Calculated properties

formula	symmetry	case	functional	remark	result	lab value
Ga8PAs7	I-42m	-	HSE06	-	calculated max. energy gap near EF 1.452 eV; calculated energy gap between occupied and unoccupied states 1.452 eV	-
In3Ga2Al3P8	Pm	-	r2SCAN	-	calculated max. energy gap near EF 1.605 eV; calculated energy gap between occupied and unoccupied states 1.605 eV	-
Mg3CdSn2O6	Pm	-	sX-LDA	-	calculated max. energy gap near EF 1.742 eV; calculated energy gap between occupied and unoccupied states 1.742 eV	-
thortveitite-type In2Ge2O7	-	Si-on-Ge substitution (SiGe), dopant: Si, 25%	DSH	-	calculated max. energy gap near EF 5.593 eV; calculated energy gap between occupied and unoccupied states 5.593 eV	undoped In2Ge2O7 (C2/m): band gap = 4.43 eV
NaHS	R3m	-	vdW-DF-C09	-	calculated max. energy gap near EF 3.287 eV; calculated energy gap between occupied and unoccupied states 3.287 eV	-
Ge2As2Te5	P-3m1	-	r²SCANh	-	calculated max. energy gap near EF 0.580 eV; calculated energy gap between occupied and unoccupied states 0.580 eV	-
GaInN2	Amm2	neutral vacancy on the Ga sublattice (VGa) (site 1 of 2), periodic cell with 32 atoms	r2SCAN	-	calculated max. energy gap near EF 0.244 eV; calculated energy gap between occupied and unoccupied states 0.244 eV	In0.5Ga0.5N (alloy, wurtzite, P63mc): band gap = 1.75 eV (film, 295 K, optical absorption)
Cs2NaFeBr6	I4/mmm	neutral Na interstitial, 30-atom cell	HSE06	not the ground state; doubtful	calculated max. energy gap near EF 0.876 eV	-
Bi2MnMgS4Cl2	C2/m	neutral H in an interstitial position (H_i), periodic cell with 30 atoms	DD-r²SCANH	not the ground state	calculated max. energy gap near EF 2.084 eV; calculated energy gap between occupied and unoccupied states 2.084 eV; net spin magnetic moment per cell 14 μB; maximum site-projected spin moment 4.541 μB	-
orthorhombic perovskite TiBaO3	-	neutral antisite Ti on the Ba sublattice (TiBa), periodic cell with 30 atoms	HSE06	-	calculated max. energy gap near EF 2.632 eV; calculated energy gap between occupied and unoccupied states 0.434 eV; net spin magnetic moment per cell 2 μB; maximum site-projected spin moment 1.432 μB	TiBaO3 (P4mm): band gap = 3.3 eV (n-type)
Mg2GeSe4	I-42m	-	PBEsol+D3(BJ)	-	calculated max. energy gap near EF 2.050 eV; calculated energy gap between occupied and unoccupied states 2.050 eV	Mg2GeSe4 (orthorhombic, Pnma): band gap = 2.02 eV (single crystal)
In2ZnSe4	I4_1/amd	-	HSE06	-	calculated max. energy gap near EF 1.123 eV; calculated energy gap between occupied and unoccupied states 1.123 eV	In2ZnSe4 (phase not stated): band gap = 1.82 eV (one of three discrepant reported values)
γ-Ta2Ba4O9	P6_3/m	Sn-on-Ta substitution (SnTa), 1 out of 4	WC	-	calculated max. energy gap near EF 3.826 eV; calculated energy gap between occupied and unoccupied states 0.000 eV	-
MnTlAsI6	P312	-	HSE06	-	calculated max. energy gap near EF 2.300 eV; calculated energy gap between occupied and unoccupied states 2.300 eV; maximum site-projected spin moment 4.503 μB	-
Mg2ScSbO6	R3	-	DD-RSH-CAM	-	calculated max. energy gap near EF 7.381 eV; calculated energy gap between occupied and unoccupied states 7.381 eV	-
SnCdO3	P2_1/m	-	HSE06	-	calculated max. energy gap near EF 2.435 eV; calculated energy gap between occupied and unoccupied states 2.435 eV	SnCdO3 (Pnma): optical gap = 3.0 eV (at an unstated temperature)
CuWO4	P21/c	-	HSEsol	not the ground state	calculated max. energy gap near EF 1.902 eV; calculated energy gap between occupied and unoccupied states 1.902 eV; maximum site-projected spin moment 0.771 μB	CuWO4 (P-1): band gap = 2.3 eV, ordered moment = 0.67 μB (for Cu)
Al3InSb4	P-4m2	Sn-on-Sb substitution (SnSb) (next to 4 Al), 1 out of 16	HSE06	-	calculated max. energy gap near EF 1.258 eV; calculated energy gap between occupied and unoccupied states 0.000 eV	-
2H-AlCuO2	P6_3/mmc	-	PBE0-1/3	-	calculated max. energy gap near EF 5.206 eV; calculated energy gap between occupied and unoccupied states 5.206 eV	-
ZrAgScSe4	Imma	-	r²SCAN+rVV10	-	calculated max. energy gap near EF 0.466 eV; calculated energy gap between occupied and unoccupied states 0.466 eV	-
ferroelectric NbLiO3	-	Cu-on-Li substitution (CuLi), dopant: Cu, 12.5%	HSE06	-	calculated max. energy gap near EF 2.985 eV; calculated energy gap between occupied and unoccupied states 2.985 eV	undoped NbLiO3 (trigonal, R3c): band gap = 4.0 eV
HFeO2	P1	neutral O interstitial, 32-atom cell	HISS	-	calculated max. energy gap near EF 4.344 eV; calculated energy gap between occupied and unoccupied states 4.344 eV; net spin magnetic moment per cell 0.000 μB; maximum site-projected spin moment 4.182 μB	-
Ca4GeSe5	I4	neutral F in an interstitial position (F_i), periodic cell with 30 atoms	r2SCAN	-	calculated max. energy gap near EF 1.803 eV; calculated energy gap between occupied and unoccupied states 0.296 eV	-
tetragonal scheelite VBiO4	-	Cr-on-vanadium substitution (Cr_V), 1 out of 4	r2SCAN	-	calculated max. energy gap near EF 0.939 eV; calculated energy gap between occupied and unoccupied states 0.232 eV	-